Simulation summary

compound; space group; system; experiment; functional; theoretical energy band gap [eV]
tin monoxide; R-3, rhombohedral; -; SnO (P4/nmm): band gap = 0.7 eV; HSE06; 2.19
Na7Au; Fm-3m, cubic; -; -; PBE; 0.00
Cs2Sn2O3; R-3m; -; -; DD-r2SCANH with spin-orbit coupling; 2.19
rhombohedral bismuth triiodide; R-3, rhombohedral; spin-paired calculation; BiI3 (R-3): optical gap = 1.68 eV (UV-Vis); r2SCAN+rVV10; 2.72
CsTaO2Cl2; P-62m, hexagonal; -; -; r2SCAN+rVV10; 3.30
BaLaMnO4; I4mm; -; -; r2SCAN+U+rVV10; 0.00
Hg2AsBr; Pmma, orthorhombic; -; -; HSE06+D3; 1.21
Rb2AgBr3; Pnma, orthorhombic; -; -; HSEsol; 3.89
KSrNiSb; Pnma, orthorhombic; -; -; HSE06; 0.22
Sc3CoNi2Sb3; I-4m2, tetragonal; -; -; PBE; 0.00
Mn3Co2NiP3; Amm2, orthorhombic; -; -; PBE; 0.00
TlPaF6; Fm-3m, cubic; -; -; HSE06; 4.83
HgAuSF; C2/c, monoclinic; -; -; HSE06; 1.68
orthorhombic lithium thioindate; -; -; band gap = 3.59 eV (298 K); HSE06; 3.35
copper indium diselenide; P4_12_12, tetragonal; -; CuInSe2 (I-42d): band gap = 1.03 eV; HSE06; 0.76
KPb3BiO5; P4/nmm, tetragonal; -; -; HSE06; 1.50
Cs3SrAlSn3; Cmc2_1, orthorhombic; -; -; HSE06; 1.13
Ba2Fe5O8(BO3); P3, trigonal; -; -; HSE06; 3.00
thallium pertechnetate; I4_1/amd, tetragonal; -; -; DD-r2SCANH with spin-orbit coupling; 4.37
Cs2LiCl3; Cmcm, orthorhombic; -; -; HSE06; 6.63
LaSeS; P2_1/c, monoclinic; -; -; HSE06; 1.55
Sr2CdZrO5; Ima2, orthorhombic; -; -; HSE06; 3.78
AgRhP2S6; P-31c, trigonal; -; -; r2SCAN+rVV10; 1.05
U2MnC3; Immm, orthorhombic; -; -; r²SCAN; 0.00
PdSeS; Pc, monoclinic; -; PdSeS (PdS2 type): band gap = 0.65 eV; HSE06; 1.32
TaNbS; P4/nmm, tetragonal; -; -; r2SCAN+rVV10; 0.00
sphalerite zinc telluride; -; -; band gap = 2.25 eV (zinc blende); DD-r2SCANH with spin-orbit coupling; 2.29
Cs2KBiBr6; P-1, triclinic; -; -; r2SCAN+rVV10; 3.92
Ca2CdWO6; P21/c; -; -; HSE06; 4.46
AlSeCl; Pmn21; -; -; HSE06; 4.65
CsNO2; Amm2; -; -; r2SCANh; 3.84
PbSn2BrF5; Cm, monoclinic; -; -; HSE06; 3.75